First-principles data

At the revPBE level, LaB4 [P4/mbm] shows a lattice constant a of 7.343 Å and a c-axis lattice parameter of 4.202 Å. In experiments on LaB4 (P4/mbm), a = 7.324, c = 4.181 Å.
At the PBE0 level, Ga$_4$SnSe$_7$ [Pc] shows a lattice constant a of 7.659 Å, a unit-cell parameter b of 6.769 Å, a c-axis lattice parameter of 13.198 Å and an angle β between lattice vectors a and c of 106.16 °. In the lab, Ga4SnSe7 (Pc) shows a = 7.577, b = 6.666, c = 13.023 Å (293 K, X-ray diffraction, on the paper's own axes).